DFT results

Formula & Symmetry & System & expt. & Method & Remark & Volume [A^3/atom] \\
\hline
CoTi & Pm-3m & uniaxial strain ∥ [111]: -2.4% & - & PBEsol & - & 12.6 \\
SnIn2FeO6 & R-3 & non-spin-polarized & - & r²SCAN & - & 11.5 \\
PbMg2Cl6 & P-31m & +3% biaxial strain parallel to (0001) & - & TM & - & 25.2 \\
Pd3Ti & Pmmn & - & Pd3Ti (Pm-3m): volume 13.94 Å³/atom (diffraction) & MACE-MPA-0 (machine-learned potential) & - & 15.3 \\
Cu2CeSi2 & I4/mmm & at p = 4 GPa & Cu2CeSi2 (I4/mmm) at ambient pressure: volume 16.59 Å³/atom (198 K, diffraction) & PBEsol & - & 15.3 \\
Ru3NiAl4 & Cmmm & +1.6% uniaxial strain along [001] & - & PBEsol & - & 12.9 \\
IrRu5MoW & P1 & - & - & MACE-MPA-0 (machine-learned potential) & - & 14.5 \\
C6H4N2Se & P21/c & - & volume 12.63 Å³/atom (291 K, diffraction) & r²SCAN+rVV10 & - & 11.7 \\
Lu2Sr2O5 & P4/mmm & - & - & r²SCAN & - & 16.0 \\
ordered Ga0.5Al0.5As & P3m1 & - & - & rSCAN & - & 22.9 \\
Al3Cu2Ir2 & I4mm & - & - & HSE06 & - & 13.2 \\
C4H12Cl2CoN20 & P4nc & - & volume 10.23 Å³/atom (153 K, diffraction) & HSE06 & - & 10.8 \\
Pb5SnS3Te3 & P3m1 & -2.4% uniaxial strain along [0001] & - & PBEsol & - & 28.6 \\
Zn3Sb2 & C2/m & - & - & r²SCAN & - & 25.3 \\
InZr6Si & P-6m2 & - & - & r²SCAN & - & 21.2 \\
SrLi2AsP & I4mm & - & - & SCAN+rVV10 & - & 19.2 \\
InBiCu2Se4 & I-42m & - & - & r²SCAN & - & 26.2 \\
Ti2Ca2As2OCl2 & I4/mmm & +1.5% biaxial strain parallel to (001) & - & PET-OMat-S (machine-learned potential) & - & 19.9 \\
NaLiV2S4 & P-3m1 & - & - & r²SCAN & - & 15.4 \\
CuAgNiCo & Pmm2 & - & - & HSE12s & doubtful & 14.3 \\
InAl5P2As4 & P3m1 & uniaxial strain ∥ [1-100]: +2% & - & PET-OMAD-S (machine-learned potential) & - & 23.1 \\
UBa2Na2O2S4 & P-1 & uniaxial strain ∥ [001]: +3.6% & unstrained UBa2Na2O2S4 (P-1): volume 22.92 Å³/atom (100 K, diffraction) & PET-MAD-S 1.6 (machine-learned potential) & - & 23.7 \\
SnNiPd2 & P4/mmm & - & - & HSE06 & - & 14.9 \\
W4Mn5 & P-3m1 & - & - & PET-OMat-S (machine-learned potential) & - & 13.4 \\
Co9WTa2 & R3m & - & - & r²SCAN & - & 11.5 \\
ordered V3Te0.5Se0.5 & P3 & at p = 12 GPa & - & r²SCAN & - & 13.1 \\
Al3Co2Fe & P4/mmm & - & - & r²SCAN & - & 11.4 \\
VMnLi4As3O12 & P1 & - & - & PET-OMat-S (machine-learned potential) & - & 12.8 \\
ZnHg3S2Se2 & Cmm2 & - & - & MS2 & - & 25.8 \\
CV2 & Pbcn & +1% uniaxial strain along [100] & unstrained CV2 (Pbcn): volume 10.99 Å³/atom (diffraction) & PBEsol & - & 10.7 \\
CdPb2S3 & I4/mmm & +1.5% biaxial strain parallel to (110) & - & r²SCAN & - & 25.6 \\
TaMo3S7Te & Pm & - & - & optPBE-vdW & - & 20.1 \\